DFT results

According to rVV10, SnPb2O4 (space group P1) (+4.5% biaxial strain in the (001) plane) has a total energy per atom referenced to zero strain of 18.98 meV/atom and a ⟨σ∥⟩ (tension positive) of 3.622 GPa.
At the PET-OMAD-S (machine-learned potential) level, tetragonal TiAu4Zn3 (space group P4/mmm, No. 123) shows a formation energy of -0.3 eV atom⁻¹.
According to SevenNet-0 (machine-learned potential), orthorhombic HfTi2WN4 (space group Pmm2, No. 25) (remark: without LO-TO splitting) has a highest phonon wavenumber at q = 0 (without LO–TO splitting) of 644 cm^-1.
At the LDA level, tetragonal RuCo2NiSi8 (space group P4/mmm, No. 123) ((001) biaxial strain, ε = +3%) shows a mean density of states in a window of roughly ±0.4 eV centred on EF of 0.400 states/eV per atom.
At the r2SCAN+rVV10 level, monoclinic ZrSn2S5Se (space group Cm, No. 8) shows a formation energy of -0.9 eV atom⁻¹.
At the r2SCAN+rVV10 level, CMo2 (space group P-3m1) (+1.5% biaxial strain in the (10-10) plane) shows a mean density of states in a window of roughly ±0.2 eV centred on EF of 0.485 states/eV per atom, a mean carrier speed at the Fermi energy of 6.321 10⁵ m/s, a total energy per atom referenced to zero strain of 9.704 meV/atom and a ⟨σ∥⟩ (tension positive) of 8.236 GPa.
According to rVV10, HfRuIBr5 (space group Cm) (remark: doubtful: the cell and its end members may not have kept one structure) has an alloy formation enthalpy from the P-31m parent compounds HfRuI6 and HfRuBr6 of 1.190 meV/atom.
According to optB86b-vdW, Mg3Zn2HgS6 (space group P3m1) has an average electron effective mass of 0.20 m0.
At the rev-vdW-DF2 level, hexagonal PtS2 (space group P63mc, No. 186) shows a volume of 19 Å3/atom. When PtS2 (P-3m1) is measured, the volume is 18.26 Å³/atom (diffraction).
According to HSE03, orthorhombic Ga2Te3 (space group Imm2, No. 44) has a calculated VBM–CBM gap of 0.8 eV. In the lab, Ga2Te3 (sphalerite type, F-43m) shows a band gap of 1.1 eV.
At the PBEsol level, tetragonal YTaAs (space group I4/mmm, No. 139) shows a max. Γ phonon freq. (computed cell) of 225.4 cm^-1.
At the r2SCAN level, hexagonal NaVI3 (space group P63/mmc, No. 194) (remark: not the ground state; doubtful) shows a reciprocal of the direction-averaged inverse hole effective mass of 4.070 m0.
At the r2SCAN level, orthorhombic Cu2MnTiS2Se2 (space group Fmm2, No. 42) (remark: not the ground state; doubtful) shows an average electron effective mass of 0.80 m0.
According to PBEsol, tetragonal ZrSn2GeO8 (space group I-4, No. 82) has a static k value of 30.
At the r2SCAN level, monoclinic PbZn3TeSSe2 (space group Cm, No. 8) shows a formation energy of -0.6 eV atom⁻¹.
At the PBEsol level, Pd2InAl (space group Fm-3m) (remark: doubtful: two programs disagree under PBEsol) shows a resistivity ρ at 300 K of 11 μΩ-cm.